Calculated properties

As1 Li1 Ni1 in F-43m, no. 216
functional: PET-OMat-S (machine-learned potential)
shear modulus (Hill average): 31.09 GPa
Young's modulus (Hill average): 82.85 GPa
elastic constant C11: 120.9 GPa
elastic constant C12: 63.16 GPa
elastic constant C44: 32.67 GPa
Poisson's ratio (Hill average): 0.332

Ir1 Ni2 Ru7 in P3m1, no. 156
functional: r2SCAN meta-GGA
volume: 13.1 Å³/atom

Ag6 Cu1 in R-3, no. 148
functional: DFT-LDA
density of states within about 0.2 eV of the Fermi level: 0.270 states/eV per atom

B2 CoGa
functional: HISS
volume: 11.2 Å³/atom
experiment: volume = 11.92 Å³/atom (diffraction)

Al1 O3 Ti1 in Pnma, no. 62, +3% uniaxial strain along [010], other dimensions held
functional: DFT (PBEsol)
net moment: 0.20 μB/atom

Al6 Ga1 In1 P8 in Cm, no. 8
functional: DFT (PBEsol)
volume: 21.0 Å³/atom

Ge3SiC4 in P-6m2, -2% uniaxial strain along [11-20]
functional: rev-vdW-DF2
calculated band gap: 1.43 eV

Al6 Si5 in R-3c, no. 167, on the lattice of Al6Ge5
functional: MACE-MPA-0 (machine-learned potential)
bulk modulus: 56 GPa